DFT results

1. Cu3O2(BO3) (P21/c): PBEsol+U optical dielectric constant 10.2, ε_ionic 3.49, refraction index 3.19, birefringence Δn 1.423, sub-bandgap reflectance 0.273, optical polarizability 16.2 Å³ per formula unit
2. orthorhombic Sr₂LaGaO₅ (Fmmm): DFT-r2SCAN optical dielectric constant 3.91, ε_ionic 38.0, refraction index 1.98, birefringence Δn 0.017, sub-bandgap reflectance 0.108, optical polarizability 15.5 Å³ per formula unit
3. RbFe(SO4)2 (P-3): r2SCAN+U and HSE06 optical dielectric constant 2.73, ε_ionic 5.16, refraction index 1.65, birefringence Δn 0.064, sub-bandgap reflectance 0.060, optical polarizability 14.9 Å³ per formula unit
4. Ba3SrSi8O8N8 (P1): DFT-r2SCAN optical dielectric constant 3.44, ε_ionic 7.55, refraction index 1.85, birefringence Δn 0.058, sub-bandgap reflectance 0.090, optical polarizability 40.5 Å³ per formula unit
5. MnSn(PO4)2 (P21/m): DFT-HSE06 optical dielectric constant 2.88, refraction index 1.70, birefringence Δn 0.034, sub-bandgap reflectance 0.067, optical polarizability 13.6 Å³ per formula unit
6. rhombohedral MgIrF₆ (R3̄): r2SCAN and HSE06 optical dielectric constant 2.40, ε_ionic 2.21, refraction index 1.55, birefringence Δn 0.012, sub-bandgap reflectance 0.046, optical polarizability 7.55 Å³ per formula unit
7. trigonal Pd₃P₂Se₆S₂ (P3̄m1): DFT-HSE06 optical dielectric constant 6.61, refraction index 2.57, birefringence Δn 0.018, sub-bandgap reflectance 0.194, optical polarizability 50.6 Å³ per formula unit
8. rhombohedral zinc indium sulfide (R3m): DFT-HSE06 optical dielectric constant 6.20, refraction index 2.49, birefringence Δn 0.056, sub-bandgap reflectance 0.182, optical polarizability 24.1 Å³ per formula unit [measured: refractive index = 2.5 (single crystal, at 480 nm, interference fringes at 10 micrometre wavelength); ZnIn2S4 (phase not stated): electronic permittivity = 6 (in the basal plane, 300 K, uniaxial (non-spinel) modification, infrared)]
9. 3R-MoTe2 (R3m): DFT-HSE06 optical dielectric constant 14.8, refraction index 3.85, birefringence Δn 1.411, sub-bandgap reflectance 0.345, optical polarizability 15.2 Å³ per formula unit [measured: MoTe2 (2H, P63/mmc): electronic permittivity = 8.4 (along c, 77 K, derived from reflectance at 1.6 um, liquid-nitrogen temperature), refractive index = 3.3 (at 1550 nm, along c, spectroscopic ellipsometry); MoTe2 (P63/mmc): size of the birefringence = 1.54 (roughly, negative, for light of 1,550 nm, by spectroscopic ellipsometry, on exfoliated multilayer flakes)]
10. orthorhombic CaZn₃O₄ (Amm2): DFT-r2SCAN (remark: has imaginary modes) optical dielectric constant 4.17, refraction index 2.04, birefringence Δn 0.055, sub-bandgap reflectance 0.117, optical polarizability 12.3 Å³ per formula unit, highest LO frequency of the IR-active modes 623 cm⁻¹
11. Sr2GaNbO6 (I4/m): DFT-HSE06 optical dielectric constant 4.18, refraction index 2.04, birefringence Δn 0.007, sub-bandgap reflectance 0.118, optical polarizability 15.1 Å³ per formula unit
12. monoclinic Pb₃(PO₄)₂ (lead phosphate) (C2/c): DFT-r2SCAN optical dielectric constant 3.78, ε_ionic 15.3, refraction index 1.95, birefringence Δn 0.061, sub-bandgap reflectance 0.103, optical polarizability 22.8 Å³ per formula unit [measured: refractive index = 1.97]
13. monoclinic K₂FeF₅ (C2/m): r2SCAN+U and HSE06 optical dielectric constant 2.15, ε_ionic 5.08, refraction index 1.47, birefringence Δn 0.017, sub-bandgap reflectance 0.036, optical polarizability 7.89 Å³ per formula unit
14. CaBr2·6H2O (P321): r2SCAN and r2SCAN+rVV10 optical dielectric constant 2.58, ε_ionic 4.25, refraction index 1.60, birefringence Δn 0.046, sub-bandgap reflectance 0.054, optical polarizability 18.0 Å³ per formula unit
15. B2 cesium auride: DFT-HSE06 optical dielectric constant 5.21, refraction index 2.28, birefringence Δn 0.000, sub-bandgap reflectance 0.153, optical polarizability 10.9 Å³ per formula unit
16. rhombohedral Na₃VO₄·3H₂O (R3): DFT-r2SCAN optical dielectric constant 2.64, ε_ionic 4.04, refraction index 1.63, birefringence Δn 0.031, sub-bandgap reflectance 0.057, optical polarizability 13.4 Å³ per formula unit
17. GdBi2O4Cl (P4/mmm): r2SCAN and PBEsol optical dielectric constant 5.76, ε_ionic 21.1, refraction index 2.40, birefringence Δn 0.153, sub-bandgap reflectance 0.170, optical polarizability 19.9 Å³ per formula unit
18. orthorhombic Sr₂GeO₄ (strontium orthogermanate) (Pna2₁): DFT-HSE06 optical dielectric constant 3.11, refraction index 1.76, birefringence Δn 0.017, sub-bandgap reflectance 0.077, optical polarizability 10.3 Å³ per formula unit
19. CsAlF4 (P-62m): DFT-HSE06 optical dielectric constant 2.05, refraction index 1.43, birefringence Δn 0.023, sub-bandgap reflectance 0.032, optical polarizability 5.95 Å³ per formula unit
20. monoclinic Sr₄O₃F₂ (C2/m): DFT-r2SCAN optical dielectric constant 2.80, ε_ionic 7.04, refraction index 1.67, birefringence Δn 0.070, sub-bandgap reflectance 0.064, optical polarizability 15.3 Å³ per formula unit
21. MgCd7O8 (P3m1): DFT-HSE06 optical dielectric constant 4.25, refraction index 2.06, birefringence Δn 0.000, sub-bandgap reflectance 0.120, optical polarizability 31.0 Å³ per formula unit
22. Bi2TeSe2 (Immm): r2SCAN and r2SCAN+rVV10 (remark: has imaginary modes) optical dielectric constant 23.2, refraction index 4.82, birefringence Δn 1.064, sub-bandgap reflectance 0.431, optical polarizability 35.1 Å³ per formula unit, highest LO frequency of the IR-active modes 156 cm⁻¹
23. HfNI (R-3m): r2SCAN and r2SCAN+rVV10 optical dielectric constant 6.35, ε_ionic 4.64, refraction index 2.52, birefringence Δn 0.223, sub-bandgap reflectance 0.186, optical polarizability 9.45 Å³ per formula unit
24. NaBa2IO6 (Fm-3m): DFT-HSE06 optical dielectric constant 3.28, refraction index 1.81, birefringence Δn 0.000, sub-bandgap reflectance 0.083, optical polarizability 15.0 Å³ per formula unit
25. orthorhombic BaUO₄ (barium uranate) (Pbcm): DFT-HSE06 optical dielectric constant 4.01, refraction index 2.00, birefringence Δn 0.069, sub-bandgap reflectance 0.111, optical polarizability 11.6 Å³ per formula unit
26. LaTeCl (P4/nmm): r2SCAN and r2SCAN+rVV10 optical dielectric constant 7.50, ε_ionic 9.03, refraction index 2.74, birefringence Δn 0.236, sub-bandgap reflectance 0.216, optical polarizability 13.9 Å³ per formula unit
27. orthorhombic Mg₁₄MnFeO₁₆ (Pmmm): r2SCAN+U and HSE06 optical dielectric constant 3.20, ε_ionic 7.52, refraction index 1.79, birefringence Δn 0.020, sub-bandgap reflectance 0.080, optical polarizability 30.7 Å³ per formula unit
28. orthorhombic CaAgVO₄ (Pnma): DFT-HSE06 optical dielectric constant 3.78, refraction index 1.94, birefringence Δn 0.130, sub-bandgap reflectance 0.103, optical polarizability 11.1 Å³ per formula unit
29. barite-type CaSO4 (Pnma): DFT-HSE06 optical dielectric constant 2.65, refraction index 1.63, birefringence Δn 0.020, sub-bandgap reflectance 0.057, optical polarizability 5.99 Å³ per formula unit [measured: CaSO4 (anhydrite, Cmcm): electronic permittivity = 2.5 (polycrystal, optical frequencies), refractive index = 1.575 (at 589 nm, single value), size of the birefringence = 0.044 (at 589 nm)]
30. orthorhombic C₃HO₆Tb (Pnma): r2SCAN and r2SCAN+rVV10 (remark: has imaginary modes) optical dielectric constant 2.90, ε_ionic 3.63, refraction index 1.70, birefringence Δn 0.046, sub-bandgap reflectance 0.068, optical polarizability 11.1 Å³ per formula unit
31. aravaipaite (Pb₃AlF₉·H₂O) (P1̄): DFT-r2SCAN optical dielectric constant 2.91, ε_ionic 23.3, refraction index 1.71, birefringence Δn 0.021, sub-bandgap reflectance 0.068, optical polarizability 19.2 Å³ per formula unit [measured: refractive index = 1.678 (aravaipaite, single crystal, at 589 nm, least principal value)]
32. orthorhombic BaSO₄ (barium sulfate) (Cmcm): DFT-HSE06 optical dielectric constant 2.40, refraction index 1.55, birefringence Δn 0.051, sub-bandgap reflectance 0.046, optical polarizability 7.75 Å³ per formula unit [measured: BaSO4 (Pnma): refractive index = 1.64 (pigment); BaSO4 (barytes, Pnma): size of the birefringence = 0.012 (at 589 nm, gamma minus alpha)]